DFT results

Compound & Symmetry & Functional & ΔE$_{f}$ [eV/atom] & experiment \\
\hline
SnF$_{4}$ & #139 & LAK & -2.70 & formation enthalpy = -1188 kJ/mol (298.15 K) \\
Ba2V4Te3O18 & C2/c & HSE06, corrected for spin-orbit coupling & -2.12 & - \\
perovskite ZrBaS$_{3}$ & - & PBE+D3 & -1.94 & - \\
chalcopyrite GaAgS$_{2}$ & #122 & RPBE & -0.48 & formation enthalpy = -302.8 kJ/mol (298 K, EMF) \\
RuO2 & P42/mnm & r2SCAN+D4 & -1.23 & formation enthalpy = -305 kJ/mol \\
Ni$_{5}$Pr & #191 & revPBE & -0.25 & formation enthalpy = -160.6 kJ/mol (CaCu5 type) \\
MgZn2-type Mn$_{2}$Hf & - & AM05 & -0.30 & formation enthalpy = -60.9 kJ/mol (powder, high-temperature direct synthesis calorimetry) \\
CsBa2SnS4Cl & P21/c & r2SCAN+D4 & -1.85 & - \\
Si2ON2 & Cmc21 & r2SCAN & -1.83 & formation enthalpy = -887.5 kJ/mol, or -1.84 eV/atom (sinoite, 298.15 K) \\
rock-salt CaS & #225 & r2SCAN & -2.46 & formation enthalpy = -482 kJ/mol (cubic) \\
MnP-type CoP & - & r2SCAN+D3 & -0.56 & formation enthalpy = -0.759 eV/atom (298 K) \\
CsCl-type RuTi & - & vdW-DF-cx & -0.76 & formation enthalpy = -154 kJ/mol, or -0.798 eV per atom (by calorimetry) \\